Calculated properties

formula & space group & case & method & remark & result & lab value \\
\hline
orthorhombic SnZrSrBaO6 & No. 25 & (2,2) superlattice & LDA & - & computed bandgap 3.02 eV & - \\
monoclinic Ga3In3P5As & No. 8 & (2,2) superlattice & PBEsol & - & mean atomic volume 23.1 Å³/atom & - \\
trigonal Mg3AsP & No. 156 & (1,1) superlattice & PBEsol & - & static k value 22.2 & - \\
trigonal WSeS & No. 164 & (2,2) superlattice & HSE06@PBE & - & computed bandgap 1.17 eV & WSeS (P3m1): optical gap = 1.9 eV (film, 1 layer, 0 K, photoluminescence) \\
trigonal Ga2AlAs3 (gallium aluminum arsenide) & No. 156 & - & revPBE & doubtful: it includes the strain energy of another functional's geometry & ΔE_f -0.39 eV/atom & - \\
orthorhombic Ag-Au-Cu-In compound AgAuCuIn & No. 25 & (1,1) superlattice & r2SCAN & - & density of electronic states g(E) within roughly 0.4 eV on either side of the Fermi level 0.272 states/eV per atom & - \\
trigonal Au2InLiB4C4 & No. 164 & (1,1) superlattice & rVV10 & - & theoretical density 7.099 g/cc; average distance from each atom to its closest neighbor 1.951 Å; lattice constant a 2.765 Å; c-axis lattice parameter 21.44 Å; average distance from Li to its 12 nearest neighbors 2.362 Å; average distance from In to its 12 nearest neighbors 2.941 Å & - \\
tetragonal ZrTiCr2N4 (zirconium titanium chromium nitride) & No. 123 & (1,1) superlattice & TPSS & doubtful: it includes the strain energy of another functional's geometry & ΔE_f -1.12 eV/atom & - \\
InGa2PSb2 & P3m1 & - & PBE & doubtful: it includes the strain energy of another functional's geometry & ΔE_f -0.18 eV/atom & - \\
orthorhombic Al2Y2SiGe & No. 38 & (1,1) superlattice & PBE & - & average distance from Ge to its 9 nearest neighbors 2.874 Å & - \\
trigonal ZrSSe & No. 156 & - & PBE+D3(BJ) & doubtful & mean atomic volume 23.1 Å³/atom & - \\
NbVW2Ge4Si4 & Pmma & 2 + 2 superlattice & PET-OMat-S (machine-learned potential) & - & ΔE_f -0.20 eV/atom & - \\